Calculated properties

Formula & Symmetry & System & Theory & Mean atomic volume [Å^3/atom] & experimental value \\
\hline
tetragonal Ta$_5$Ge$_3$ & I4/mcm, tetragonal & +1.5% biaxial strain in the (001) plane & PBE & 17 & - \\
orthorhombic HfNb$_3$N$_4$ & Pmm2, orthorhombic & +0.75% biaxial strain in the (010) plane & PET-MAD-S 1.6 (machine-learned potential) & 11 & - \\
tetragonal ScSi$_2$NbO$_8$ & I-4m2, tetragonal & -3.6% biaxial strain in the (110) plane & LAK & 10 & - \\
rhombohedral GaAlSb$_2$ & R3m, rhombohedral & - & SevenNet-0 (machine-learned potential) & 30 & - \\
BaSrHf2O6 & Fm-3m & - & PBE & 15 & - \\
In2Ga3P2As3 & Cm & - & PBEsol & 24 & - \\
tetragonal HgZn$_2$PAs & P4mm, tetragonal & - & PET-OMat-S (machine-learned potential) & 22 & - \\
orthorhombic MgCd$_4$Te$_5$ & Imm2, orthorhombic & +3.6% biaxial strain in the (010) plane & PBE & 37 & - \\
orthorhombic HfNb$_3$O$_8$ & Immm, orthorhombic & at 3 GPa & PBE & 12 & - \\
monoclinic K$_4$RuIrO$_6$ & C2, monoclinic & - & SevenNet-l3i5 (machine-learned potential) & 15 & - \\
rhombohedral Pb$_5$C$_4$Ge & R3m, rhombohedral & - & rev-vdW-DF2 & 21 & - \\
Eu3O2S & P-3m1 & - & MACE-MPA-0 (machine-learned potential) & 19 & - \\
trigonal AgCuCl$_2$ & P3m1, trigonal & +3.6% biaxial strain in the (0001) plane & PBE & 24 & - \\
orthorhombic AlPO$_4$ & Pnma, orthorhombic & - & r²SCAN & 10 & AlPO4 (P3121): volume = 12.86 Å³/atom (diffraction) \\
monoclinic CoAuC$_2$Se$_2$ & Pc, monoclinic & -1.5% biaxial strain in the (001) plane & PET-OMat-S (machine-learned potential) & 13 & - \\
cubic Pb$_2$ZrSnO$_6$ & Fm-3m, cubic & at 7.5 GPa & CHGNet 0.3.0 (machine-learned potential) & 14 & - \\
cubic CaSrHg$_2$ & Fm-3m, cubic & - & PBE+rVV10L & 29 & - \\
cubic PdIn$_3$ & Pm-3m, cubic & - & PET-OMat-S (machine-learned potential) & 22 & - \\
2H-CuInO$_2$ & - & - & PBEsol & 14 & CuInO2 (R-3m): volume = 13.60 Å³/atom (diffraction) \\
monoclinic Hf$_2$ZrTiS$_2$Se$_6$ & Cm, monoclinic & +1.5% biaxial strain in the (100) plane & r2SCAN+D3(BJ) & 24 & - \\
tetragonal AgAl$_3$ & P4/mmm, tetragonal & - & RPBE+SOC & 17 & - \\
monoclinic RhCoPt$_2$ & C2/m, monoclinic & - & PBE & 14 & - \\
AgSe & F-43m & - & LDA & 24 & - \\
cubic MnNi$_2$P & Fm-3m, cubic & - & PBE & 12 & - \\
rhombohedral ScGaO$_3$ & R3c, rhombohedral & -1% biaxial strain in the (0001) plane & PBE & 11 & - \\
orthorhombic NbTaSi$_2$ & Pmm2, orthorhombic & at 2.5 GPa & PBE & 16 & - \\
WMoSe4 & P-6m2 & +2.4% biaxial strain in the (0001) plane & PBE+D3(BJ) & 21 & - \\
rhombohedral Li$_2$TaNbO$_6$ & R-3, rhombohedral & at 4 GPa & PET-OMat-S+D3(BJ) (machine-learned potential) & 10 & - \\
orthorhombic Sn$_2$MgO$_3$ & Cmme, orthorhombic & - & LDA & 17 & - \\
trigonal Ga$_4$Al$_2$N$_3$As$_3$ & P3m1, trigonal & - & PBEsol & 16 & - \\
Sr2ZrTiO6 & P4mm & - & PBE & 14 & - \\
tetragonal Sc$_2$VS$_4$Cl$_2$ & I4/mmm, tetragonal & - & LDA & 26 & - \\